Simulation summary

[r²SCAN] Ca2GeP2 [Cmc21]: lattice constant a = 3.816 Å, unit-cell parameter b = 19.00 Å, unit-cell edge length c = 6.204 Å
[r²SCAN] Hf₃Ir₅B₂ [#127]: lattice constant a = 9.236 Å, unit-cell edge length c = 3.374 Å [observed: a = 9.264, c = 3.307 Å (single crystal, single-crystal X-ray diffraction)]
[PBEsol] Nb₄CrN₅ [#87]: lattice constant a = 6.870 Å, unit-cell edge length c = 4.306 Å, ρ = 8.068 g/cm3, mean nearest-neighbour distance = 2.105 Å, minimum interatomic distance = 2.048 Å
[r²SCAN] Fe₃Ge [#221], Bi-on-Fe substitution, dopant: Bi, 4.17%: lattice constant a = 3.726 Å, mean distance between the dopant and its 12 nearest neighbours = 2.779 Å, volumetric strain based on volume per atom = 4.965 %
[r²SCAN] Sr₃Al₂P₄ [#15], Ge-on-P substitution (site 1 of 2), 1 in every 16 substituted: lattice constant a = 13.26 Å, unit-cell parameter b = 10.22 Å, unit-cell edge length c = 6.681 Å, mean distance between the dopant and its 2 nearest neighbours = 2.534 Å, volumetric strain based on volume per atom = 0.859 %
[HSE06] SrAl4O7 [C2/c], Sb substituting for Al (site 2 of 2), 1 in 16: lattice constant a = 13.26 Å, unit-cell parameter b = 9.082 Å, unit-cell edge length c = 5.525 Å, mean distance between the dopant and its 4 nearest neighbours = 2.045 Å, volumetric strain based on volume per atom = 1.516 %
[r2SCAN+rVV10] NbMoSe₂Te₂ [#187], Bi-on-Te substitution, 1 in every 8 substituted: lattice constant a = 3.488 Å, unit-cell edge length c = 13.57 Å, mean distance between the dopant and its 3 nearest neighbours = 2.901 Å, volumetric strain based on volume per atom = -0.157 %
[r²SCAN] Ge2Si3 [Cm]: lattice constant a = 6.766 Å, unit-cell parameter b = 3.906 Å, unit-cell edge length c = 16.09 Å
[r2SCAN+D3(BJ)] Nb₂Mo₂S₇Se [#6]: lattice constant a = 5.678 Å, unit-cell parameter b = 3.277 Å, unit-cell edge length c = 12.26 Å
[r²SCAN] A15 Cr₃Rh: lattice constant a = 4.586 Å, ρ = 8.913 g/cm3, mean nearest-neighbour distance = 2.361 Å, average distance d_avg from Rh to the 12 nearest atoms = 2.564 Å [observed: a = 4.673 Å (β A15, long-range order parameter 0.83, X-ray diffractometry)]
[r²SCAN] Ca₃ZnO [#166]: lattice constant a = 6.792 Å, unit-cell edge length c = 8.320 Å
[r2SCAN+rVV10] SO₃ (sulfur(VI) oxide) [#14], B-on-S substitution, 1 in every 8 substituted: lattice constant a = 6.021 Å, unit-cell parameter b = 4.039 Å, unit-cell edge length c = 8.775 Å, mean distance between the dopant and its 2 nearest neighbours = 1.443 Å, volumetric strain based on volume per atom = -1.332 %